GW (G0W0 from PBEsol) gives cubic perovskite CsCaF3 in Pm-3m, no. 221 a calculated minimum vertical band gap of 10.45 eV.
SevenNet-0 (machine-learned potential) gives B2 YZn in Pm-3m, no. 221 ((001) biaxial strain, ε = -1%) a total energy per atom referenced to zero strain of 1.236 meV per atom and a mean biaxial stress (tension positive) of -0.867 GPa.
PBEsol predicts that AlH3 in R-3c (at 15 GPa) has a directionally averaged hole effective mass (harmonic mean) of 0.636 m_0, a modulus of rigidity (Hill average) of 73.45 GPa, a modulus of elasticity (Hill average) of 177.2 GPa, an elastic tensor component C11 of 192.4 GPa and an elastic tensor component C12 of 39.19 GPa.
PET-OMAD-S (machine-learned potential) gives B2 YAg a modulus of rigidity (Hill average) of 27.64 GPa, a modulus of elasticity (Hill average) of 72.99 GPa, an elastic tensor component C11 of 92.87 GPa, an elastic tensor component C12 of 55.18 GPa, an elastic tensor component C44 of 35.73 GPa and a Poisson's ratio (Voigt–Reuss–Hill average) of 0.320. Experimentally, YAg (Pm-3m) has a C11 of 102.4 GPa (300 K, experiment quoted from Morris et al. 2004), a C12 of 54 GPa (300 K, experiment quoted from Morris et al. 2004) and a C44 of 37.2 GPa (300 K, experiment quoted from Morris et al. 2004).